Crystal  Space group  Case  Theory  Remark  Result  measured
BaZnSn  P63/mmc  -  GGA-PBEsol  -  mean atomic volume 30.4 A^3/atom  volume = 31.37 Å³/atom (diffraction)
Ga3Zn8Sr3  #2  neutral zinc self-interstitial (Zn_i), 28-atom supercell  vdW-DF-cx  -  density of states within about 0.4 eV of the Fermi energy 0.392 states/eV per atom  -
(10-10)-oriented In3Pd2PtY3 surface  #189  19.7-Å-thick slab  HSE12s  -  vacuum work function 3.37 eV  -
(11-20)-oriented indium monobismuthide surface  #187  8.6-Å-thick slab  HSE  -  vacuum work function 4.17 eV  -
RbNaS  P4/nmm  (100) surface, 11.6 Å film  HSE  -  computed bandgap energy 2.71 eV  -
(010)-oriented V3Ti surface  #63  8.6-Å-thick slab  PET-OMAD-S (machine-learned potential)  -  surface energy per unit area 2.16 J m⁻²  -
Hf2AsP  #166  -  GGA-PBEsol  -  Debye temperature derived from elastic moduli 338.6 K  -
(101)-oriented Cr3W2V surface  #123  11.2-Å-thick slab  r2SCAN+rVV10  -  density of states within about 0.2 eV of the Fermi energy 0.742 states/eV per atom  -
delafossite CuLaO2  -  molybdenum at the lanthanum position (Mo_La), 1 out of 13  r²SCAN  doubtful: differences from other cells or methods may come from unequal k-meshes, smearings or other settings  largest local magnetic moment (spin contribution) 2.452 μ_B  -
Al3LaSi  #107  indium at the aluminum position (In_Al) (5-fold site), 1 out of 15  vdW-DF-cx  -  density of states within about 0.4 eV of the Fermi energy 0.464 states/eV per atom  -
ScGa2AlN4  Amm2  neutral Al vacancy, 32-atom cell  TASK  -  net spin magnetisation per cell 3.006 μ_B; largest local magnetic moment (spin contribution) 0.580 μ_B  -
Ga4Zr5  #193  lead at the gallium position (Pb_Ga) (8-fold site), 1 out of 16  TM  -  density of states within about 0.4 eV of the Fermi energy 0.927 states/eV per atom  -
Pd7MgAs2Te2  #139  -  r²SCAN  -  lattice parameter a 3.944 Å; c-axis lattice parameter 29.36 Å  -
(001)-oriented Cr2Zr2HfN5 surface  #12  9.8-Å-thick slab  GGA-PBEsol  -  vacuum work function 2.42 eV  -
Al3Ga2As2Sb3  #160  indium at the aluminum position (In_Al) (next to 3 As and 1 Sb), 1 out of 12  HSE  -  substitution energy E_sub 0.22 eV  -
NbPd6Zn  P4/mmm  neutral Pd vacancy (next to 4 Nb and 8 Pd), 32-atom cell  HSE  -  density of states within about 0.4 eV of the Fermi energy 0.230 states/eV per atom  -
TiGa  I41/amd  (001) surface, 9.6 Å film  GGA-PBEsol  -  surface energy per unit area 1.59 J m⁻²  -
L12 InAg3  -  manganese at the indium position (Mn_In), 1 out of 8  HSE  -  density of states within about 0.4 eV of the Fermi energy 0.265 states/eV per atom; DOS spin polarization near EF -0.87 %; net spin magnetisation per cell 4.769 μ_B; largest local magnetic moment (spin contribution) 4.715 μ_B  -
La2Y2Ge2O  I4/mmm  (100) surface, 6.8 Å film  HSE  doubtful: it includes the strain energy of another functional's geometry  surface energy per unit area 1.11 J m⁻²  -
BaMgSiS4  P21/m  neutral S vacancy (site 1 of 3), 28-atom cell  DD-r2SCANH  -  computed largest energy gap near the Fermi level 4.114 eV; computed HOMO-LUMO gap 4.114 eV  -
Sn6SiO8  #216  selenium at the tin position (Se_Sn), 16.7% Se doping  r²SCAN  doubtful: the cell's symmetry or starting geometry may have kept it from a lower structure  computed largest energy gap near the Fermi level 0.908 eV; computed HOMO-LUMO gap 0.908 eV  -
PtTl2Cl5Br  #107  neutral platinum vacancy (V_Pt), pure-element reservoirs, 36-atom supercell  HSE  -  formation energy 4.19 eV  -
(010)-oriented PtNa2S2 surface  #71  16.5-Å-thick slab  r²SCAN  -  average nearest-neighbor distance 2.561 Å; vertical distance between the film's topmost and bottommost nuclei 16.18 Å; shortest interatomic distance 2.340 Å  -
(10-10)-oriented NiSn2F6 surface  #147  5.1-Å-thick slab  HSE03  -  computed bandgap energy 3.27 eV  -
AgZr3  #223  cadmium at the silver position (Cd_Ag), 1 out of 8  r²SCAN  -  substitution energy E_sub -0.35 eV  -
Al4ZnAs4Se  #160  -  HSE  -  lattice parameter a 4.021 Å; c-axis lattice parameter 49.25 Å; density 3.988 g/cm^3; average nearest-neighbor distance 2.441 Å; shortest interatomic distance 2.416 Å  -
Ag6Cu5Al  Amm2  neutral Cu vacancy (next to 7 Ag and 5 Cu), 36-atom cell, from the pure elements  MACE-MPA-0 (machine-learned potential)  -  formation energy 0.65 eV  -
Zn2CdSe3  #119  silver at the cadmium position (Ag_Cd), 1 out of 5  TM  doubtful: it includes the strain energy of another functional's geometry  substitution energy E_sub 1.79 eV  -
(100)-oriented Zn3Ni2Hf2 surface  #12  12.3-Å-thick slab  optPBE-vdW  -  vacuum work function 4.04 eV  -
Hf4S7Se  Cm  -  r2SCAN+D3(BJ)  -  enthalpy of formation -1.85 eV per atom  -
orthorhombic CuSrO2  -  silver at the strontium position (Ag_Sr), 1 out of 8  r²SCAN  -  lattice parameter a 3.583 Å; unit cell dimension b 16.18 Å; c-axis lattice parameter 3.882 Å; ⟨dNN⟩ (dopant site, 7-fold coordination) 2.661 Å; relative change in volume per atom -1.282 %  -
AlLuH4F2  #139  -  SevenNet-0 (machine-learned potential)  -  mean atomic volume 14.1 A^3/atom  -